1. Ru2B (space group P-6m2), (10-11) surface: DFT (r2SCAN) γ_surf 2.92 J/m^2
2. NaHg₂InTe₄ (space group I4̄2m): r2SCAN+rVV10 volume per atom 36.1 Å³/atom
3. NaSrTaSiO₆ (space group F4̄3m): hybrid DFT (HSE06) computed minimum direct band gap 4.88 eV
4. Tb₂Al₂Si₃ (space group R3̄m): DFT (r2SCAN) mass density 5.03 g/cm3, energy relative to competing phases 73 meV/atom, total DOS at the Fermi energy 0.23 per eV per atom
5. MgTiMo(PO₄)₃ (space group R3c): r2SCAN+U+rVV10 mass density 3.37 g/cm3, energy relative to competing phases 42 meV/atom
6. BaLa₂Ir₂H₁₂Te (space group C2/m): DFT (r2SCAN) volume per atom 13.0 Å³/atom
7. Ca₅LaCu₁₆Al₇ (space group P4/mmm): DFT (r2SCAN) modulus of elasticity in shear 43 GPa, modulus of elasticity in tension 110 GPa
8. defect chalcopyrite ZnAl₂Se₄: hybrid DFT (HSE06) computed band gap 3.36 eV; vs measured: band gap 3.68 eV (single crystal, 10 K, direct, from A exciton series limit, E||c, excitonic reflection spectra)
9. Tl₃Si₂₆ (space group P3̄m1): DFT (PBEsol) net magnetization 0.00 μ_B/atom
10. pyrochlore Y₂Ge₂O₇(110): DFT (r2SCAN) (remark: may be polar) γ_surf 1.67 J/m^2
11. MoTc2B (space group Cmcm), (011) surface: DFT (r2SCAN) workfunction 4.74 eV
12. TaW₂Co₂NiB₃(001) (space group P2₁/c), spin-paired calculation: DFT (r2SCAN) γ_surf 3.74 J/m^2
13. CuGeO₃ (space group P2₁/c): r2SCAN+U volume per atom 10.2 Å³/atom; vs measured: CuGeO3 (Pmma): volume 11.95 Å³/atom (diffraction)
14. Bi₄Nb₃O₁₂Cl₃ (space group P1): r2SCAN+D4 ΔEf -2.14 eV/atom
15. Sr₁₆OsW₇O₄₀ (space group P1): r2SCANh computed band gap 1.36 eV
16. FePd₃ (space group P3̄m1): DFT (r2SCAN) maximum local magnetic moment 3.40 μB, volume magnetization μ0M 0.85 T, unsigned degree of spin polarisation at EF 67 %, min(E_non-FM) − EFM 19 meV per magnetic atom; vs measured: FePd3 (Cu3Au type (L1_2), Pm-3m): saturation moment per atom 0.975 μB; FePd3 (Cu3Au type, Pm-3m): ordered moment 2.86 μB (for Fe)
17. Ag₄Zn₄Sn₃O₁₂ (space group R3m), elements: metals: hybrid DFT (HSE06) energy cost of the most favourable interchange of two atoms of different species 1.81 eV
18. BaB₂Se₆ (space group Cmce): hybrid DFT (HSE06) computed band gap 2.63 eV
19. LuTiNb26V26C54 (space group P-3m1): DFT (PBEsol) computed band gap 0.00 eV
20. Sr10AgO2(PO4)6 (space group P-3): DFT (r2SCAN) modulus of elasticity in shear 31 GPa, modulus of elasticity in tension 83 GPa
21. Mg₂₁V₂O₂₄ (space group P2/m): r2SCAN+U ΔEf -2.97 eV/atom
22. NaTa₂₅Te₆Se₄ (space group P4): r2SCAN+rVV10 K0 66 GPa
23. YMnFeO₄ (space group P2/m): DFT (r2SCAN) mass density 4.94 g/cm3, energy relative to competing phases 31 meV/atom, cohesive energy of the solid 5.89 eV/atom
24. SrLaAsS (space group R3m): r2SCAN+rVV10 net magnetization 0.00 μ_B/atom
25. La₅Ir₂O₁₂ (space group C2/m): hybrid DFT (HSE06) computed minimum direct band gap 0.83 eV
26. Ta₄FeSi(310) (space group P4/mcc): DFT (r2SCAN) γ_surf 2.95 J/m^2
27. BiMgTeI₃ (space group P3m1): r2SCAN+rVV10 mass density 5.60 g/cm3, energy relative to competing phases 11 meV/atom, cohesive energy of the solid 2.68 eV/atom
28. Li₅Au₆Al(122̄) (space group P2/m): DFT (r2SCAN) γ_surf 0.81 J/m^2
29. HfIr₅Ga₂ (space group I4/mmm): DFT (PBEsol) mass density 18.40 g/cm3, energy relative to competing phases 12 meV/atom, total DOS at the Fermi energy 0.37 per eV per atom
30. La16In14SnRuO48 (space group P1): r2SCANh net magnetization 0.00 μ_B/atom
31. Ba₂NiPtO₆ (space group P3̄): r2SCAN+U net magnetization 0.00 μ_B/atom
32. La2SiO5 (space group P21/c): hybrid DFT (HSE06) computed minimum direct band gap 6.30 eV